Calculations on Nb4Ga4BiSb3 (I4mm) with DFT (r2SCAN) yield a mass per unit volume of 8.652 g/cm^3, a ⟨dNN⟩ of 2.773 Å, an a of 5.292 Å, a lattice constant c of 16.79 Å and an average of the 8 shortest interatomic distances from the Ga site of 2.735 Å.
Calculations on rhombohedral BeMg6Te7 (R3, No. 146) with DFT (PBEsol) yield a mass per unit volume of 3.954 g/cm^3, a ⟨dNN⟩ of 2.660 Å, an a of 11.80 Å, a lattice constant c of 10.95 Å and an average of the 4 shortest interatomic distances from the Mg site of 2.785 Å.
Calculations on W3PtS6Se2 (P3m1) with r²SCAN+rVV10 yield a mass per unit volume of 7.886 g/cm^3, a ⟨dNN⟩ of 2.434 Å, an a of 3.343 Å, a lattice constant c of 23.86 Å and an average of the 6 shortest interatomic distances from the W site of 2.454 Å.
Calculations on cubic Be6CdHgTe8 (F-43m, No. 216) with hybrid DFT (HSE06) yield a mass per unit volume of 5.682 g/cm^3, a ⟨dNN⟩ of 2.517 Å, an a of 11.75 Å and a mean first-shell distance ⟨R⟩ for the Te site of 2.522 Å.
With DFT (PBEsol), we obtain for orthorhombic Mg2Zn2S3Se (Cmm2, No. 35) a mass per unit volume of 3.399 g/cm^3, a ⟨dNN⟩ of 2.380 Å, an a of 7.844 Å, a b-axis length of 7.882 Å, a lattice constant c of 5.603 Å and an average of the 4 shortest interatomic distances from the Zn site of 2.369 Å.
Calculations on rhombohedral Fe2Se3 (R-3, No. 148) (spins antiparallel between neighbouring (10-10) planes) with DFT (PBEsol) yield a mass per unit volume of 7.223 g/cm^3 and a ⟨dNN⟩ of 2.353 Å.
Calculations on orthorhombic CoPb2 (Fddd, No. 70) with DFT (PBEsol) yield a mass per unit volume of 12.86 g/cm^3, a ⟨dNN⟩ of 2.754 Å, an a of 5.450 Å, a b-axis length of 10.01 Å, a lattice constant c of 17.93 Å and an average of the 4 shortest interatomic distances from the Pb site of 2.821 Å.
Calculations on tetragonal Y4SnN5 (I4/m, No. 87) with DFT (r2SCAN) yield a mass per unit volume of 6.178 g/cm^3, a ⟨dNN⟩ of 2.390 Å, an a of 7.769 Å, a lattice constant c of 4.848 Å and an average of the 6 shortest interatomic distances from the Sn site of 2.505 Å.
With rev-vdW-DF2, we obtain for trigonal BiAs2Te3 (P-3m1, No. 164) a mass per unit volume of 7.022 g/cm^3, a ⟨dNN⟩ of 2.928 Å, an a of 4.184 Å, a lattice constant c of 23.14 Å and a mean first-shell distance ⟨R⟩ for the As site of 2.863 Å.
With DFT (r2SCAN), we obtain for tetragonal CsSrBr3 (P4/mbm, No. 127) a mass per unit volume of 3.703 g/cm^3, a ⟨dNN⟩ of 3.159 Å, an a of 8.245 Å, a lattice constant c of 6.072 Å and an average of the 6 shortest interatomic distances from the Sr site of 3.021 Å.
Measurements on GdKS2 (R-3m) find a = 4.077, c = 21.917 Å (293 K, diffraction). Calculations on GdKS2 (R-3m) with DFT (PBEsol) yield a mass per unit volume of 4.221 g/cm^3, a ⟨dNN⟩ of 2.864 Å, an a of 4.041 Å, a lattice constant c of 21.74 Å and an average of the 6 shortest interatomic distances from the K site of 3.168 Å.
Calculations on monoclinic Ca2Al3GaSe8 (Pm, No. 6) with hybrid DFT (HSE06) yield a mass per unit volume of 4.025 g/cm^3, a ⟨dNN⟩ of 2.499 Å, an a of 6.182 Å, a b-axis length of 10.69 Å, a lattice constant c of 6.187 Å and a conventional unit-cell parameter β of 119.5 °.